Simulation summary

tetragonal Cr1 O4 Sr1 (I4_1/a, No. 88)
functional: HSE06 hybrid DFT
calculated least direct gap: 3.93 eV
calculated band gap with spin-orbit coupling: 3.85 eV
expt.: Cr1 O4 Sr1 (P21/c): band gap = 2.44 eV

InO (I4/mmm)
functional: r2SCAN meta-GGA
calculated least direct gap: 1.07 eV

trigonal Al2 Au1 In1 Li2 Pd2 Ti3 (P3m1, No. 156)
functional: B3LYP
calculated least direct gap: 1.58 eV
calculated band gap with spin-orbit coupling: 1.32 eV
density: 6.76 g/cm³
energy above competing phases: 33 meV/atom

rhombohedral Cr1 Ge1 S3 (R-3, No. 148)
functional: HSE06 hybrid DFT
calculated least direct gap: 2.51 eV
calculated band gap with spin-orbit coupling: 2.49 eV

orthorhombic I2 Pt1 (Cmce, No. 64)
functional: HSE06 hybrid DFT
calculated least direct gap: 0.49 eV
calculated band gap with spin-orbit coupling: 0.43 eV

tetragonal Al2 As4 Hg1 Si1 (P-42m, No. 111)
functional: HSE06 hybrid DFT
calculated least direct gap: 0.96 eV
calculated band gap with spin-orbit coupling: 0.68 eV

Lu2PtO2 (P-3m1)
functional: HSE06 hybrid DFT
calculated least direct gap: 0.61 eV

O3-NaVO2
functional: r2SCAN+U
calculated least direct gap: 1.49 eV

SiSeS (Pna21)
functional: HSE06+D3
calculated least direct gap: 3.49 eV
density: 3.10 g/cm³
energy above competing phases: 19 meV/atom
expt.: SiSeS (phase not stated): density = 2.67 g/cm³ (orthorhombic, shock-synthesised, X-ray density)

wurtzite-derived Zn3WN4
functional: HSE06 hybrid DFT
calculated least direct gap: 4.04 eV
calculated band gap with spin-orbit coupling: 3.83 eV
density: 7.36 g/cm³
energy above competing phases: -126 meV/atom
expt.: band gap = 4.0 eV (powder, diffuse reflectance)

MgSc3NOF12 (R3m)
functional: HSE06 hybrid DFT
calculated least direct gap: 3.32 eV

KNaHg2Sb2Te6 (Pmn21)
functional: r2SCANh
calculated least direct gap: 1.68 eV
density: 5.32 g/cm³
energy above competing phases: 17 meV/atom

scheelite-type PbWO4 (I4_1/a, No. 88)
functional: HSE06 hybrid DFT
calculated least direct gap: 4.55 eV
expt.: optical gap = 4.3 eV (exciton peak from polarized reflectivity)

cubic As1 Cs1 Rb1 Te3 Tl1 (P2_13, No. 198)
functional: HSE06 hybrid DFT
calculated least direct gap: 1.94 eV

orthorhombic Al1 La1 N2 (Pna2_1, No. 33)
functional: r2SCAN meta-GGA
calculated least direct gap: 2.37 eV

rhombohedral Au1 Cs6 In5 Rb2 Tl6 (R-3c, No. 167)
functional: HSE06 hybrid DFT
calculated least direct gap: 0.89 eV
calculated band gap with spin-orbit coupling: 0.54 eV